Simulation summary

We ran DFT-r2SCAN on B at the C position (site 1 of 6) in TiSi5C6 (space group P3m1, #156) (5.56% B) and found that its total magnetization of the cell is 1 μ_B and its largest local magnetic moment (spin contribution) is 0.252 μ_B.
When the (11-20) surface of Si2CGe (space group R3m) (6.9 Å film) is calculated with DFT-PBE, the E_vac − E_F is 4.47 eV.
When Ga3P2As (space group I-4m2, #119) is calculated with HSE06@PBE, the theoretical E_g (direct) is 2.166 eV.
When a (0001)-oriented surface of In (space group P63/mmc, #194) (19.0 Å film) is calculated with rSCAN, the density of states within about 0.2 eV of the Fermi energy is 0.461 states/eV per atom.
When a (010)-oriented surface of Ta4VC5 (space group Immm, #71) (6.6 Å film) is calculated with DFT-PBE, the density of states within about 0.2 eV of the Fermi energy is 0.366 states/eV per atom.
When a (10-10)-oriented surface of δ′-NbN (5.1 Å film) is calculated with DFT-r2SCAN, the γ_surf is 2.35 J m⁻².
We ran HSE06@PBE on a sheet of WMo2S6 (space group Cm) (4 layers) (remark: doubtful) and found that its electron affinity χ is 3.76 eV.
We ran PBE+D3(BJ) on Ti at the Zr position in ZrCl3 (space group P63/mcm, #193) (25% Ti) (remark: doubtful) and found that its density of states within about 0.4 eV of the Fermi energy is 0.293 states/eV per atom, its spin polarization around the Fermi energy is 47.81 %, its total magnetization of the cell is 0.667 μ_B and its largest local magnetic moment (spin contribution) is 0.601 μ_B.
We ran DFT-PBEsol on a neutral O vacancy (next to 3 Fe) in In2MnFeO6 (space group P-6m2, #187) (30-atom cell) and found that its average outward breathing displacement of the defect's nearest neighbours is 0.280 Å and its maximum host-atom displacement is 0.280 Å.
When an isolated sheet of MoReS2Se2 (space group Cm, #8) (2 layers) is calculated with optB88-vdW, the density of states within about 0.2 eV of the Fermi energy is 0.442 states/eV per atom.
When a (101)-oriented surface of CdIn2Se4 (space group I-42m, #121) (10.6 Å film) is calculated with PET-MAD-S 1.6 (machine-learned potential), the γ_surf is 0.48 J m⁻².
We ran WC on WAu7 (space group Im-3m, #229) (remark: doubtful: it includes the strain energy of another functional's geometry) and found that its ΔE_mix vs. Im-3m W and Im-3m Au is 366.1 meV atom⁻¹.
When the (11-20) surface of InGaAlAs3 (space group P3m1) (4.1 Å film) is calculated with HSE06@PBE, the theoretical E_g (direct) is 2.455 eV.
When an isolated sheet of TaW2S6 is calculated with DFT-r2SCAN (remark: doubtful: the cell and its end members may not have kept one structure), the mixing energy relative to isostructural WS2 and TaS2 sheets is 12.38 meV atom⁻¹.
We ran DFT-r2SCAN on NaO3Br (space group P213, #198) and found that its a-axis length is 6.653 Å and its ρ is 3.403 g/cm³. When NaO3Br (P213) is measured, a = 6.703 Å (cubic) and the density is 3.34 g/cm³ (cubic).
We ran DFT (LDA) on La2InGa11 (space group Cm, #8) (remark: doubtful: it includes the strain energy of another functional's geometry) and found that its ΔH_f is -0.39 eV atom⁻¹.
We ran DFT-PBE on a (110)-oriented surface of zinc-blende AlAs (16.2 Å film) and found that its IP is 5.31 eV. When AlAs (F-43m) is measured, the ionisation energy is 6 eV.
We ran EAM (force field) on a (100)-oriented surface of TiW2 (space group Fmmm, #69) (4.8 Å film) and found that its γ_surf is 2.46 J m⁻².
We ran DFT-r2SCAN on Sb at the S position (site 4 of 5) in a sheet of Nb2W2MoS10 (1 in 20) (remark: doubtful) and found that its E_vac − E_F is 5.73 eV.
We ran MACE-MPA-0 (machine-learned potential) on ScAlN2 (space group P3m1, #156) and found that its ΔH_f is -1.51 eV atom⁻¹.
We ran PBE+D3(BJ) on the (100) surface of Be2Cd3S4Te (space group I-4m2) (7.7 Å film) and found that its theoretical bandgap is 0.71 eV.
When TiMo3N2 (space group Imm2, #44) is calculated with MACE-MPA-0 (machine-learned potential), the Voigt–Reuss–Hill shear modulus is 90.87 GPa, the Young's modulus E in the Hill approximation is 244.1 GPa, the Poisson's ratio (Voigt–Reuss–Hill average) is 0.343, the v_L (polycrystal) is 6.761 km/s, the polycrystalline transverse sound velocity is 3.306 km/s and the Debye temperature from elastic constants is 481.5 K.
We ran DFT-r2SCAN on a (11-20)-oriented surface of WC-type VC (8.4 Å film) and found that its net magnetization is 0.27 μB per atom.
We ran DFT-PBE on the (100) surface of In2Al2S5O (space group C2) (9.1 Å film) and found that its IP is 5.66 eV.
We ran DFT (LDA) on rock-salt KF (remark: doubtful: it includes the strain energy of another functional's geometry) and found that its ΔH_f is -2.90 eV atom⁻¹. As measured, it has a formation enthalpy of -563 kJ/mol (standard enthalpy).
We ran DFT-r2SCAN on ZrTa3C4 (space group P21/m, #11) and found that its ΔH_f is -0.85 eV atom⁻¹.
When a sheet of InGaS2 is calculated with DFT-r2SCAN (remark: doubtful), the IP is 6.82 eV.
We ran DFT-PBEsol on a (100)-oriented surface of alpha-cristobalite SiO2 (10.1 Å film) (remark: doubtful) and found that its film thickness (nucleus to nucleus) is 9.544 Å.
We ran B3LYP on neutral F in an interstitial position in rutile (TiO2) (24-atom cell) (remark: doubtful: a missing or small moment may come from starting with too little spin, or none) and found that its theoretical widest band gap in the vicinity of the Fermi level is 1.675 eV, its theoretical energy separation between the highest filled and lowest empty states is 0.000 eV, its total magnetization of the cell is 0.000 μ_B and its largest local magnetic moment (spin contribution) is 0.000 μ_B. In experiments on undoped TiO2 (rutile, P42/mnm), the band gap is 3.03 eV (bulk).
When A-type Y2O3 (space group P-3m1, #164) is calculated with r2SCAN+D3(BJ)-ATM, the theoretical bandgap is 4.69 eV. In experiments on Y2O3 (bixbyite, Ia-3), the band gap is 5.5 eV.
We ran DFT-PBE on a neutral N vacancy (site 1 of 2) in beta-Ge3N4 (space group P63/m, #176) (28-atom cell) and found that its average outward breathing displacement of the defect's nearest neighbours is -0.101 Å and its maximum host-atom displacement is 0.102 Å.
When TaW2 (space group Fmmm, #69) is calculated with MACE-MPA-0 (machine-learned potential), the cell volume per atom is 16.8 Å^3/atom.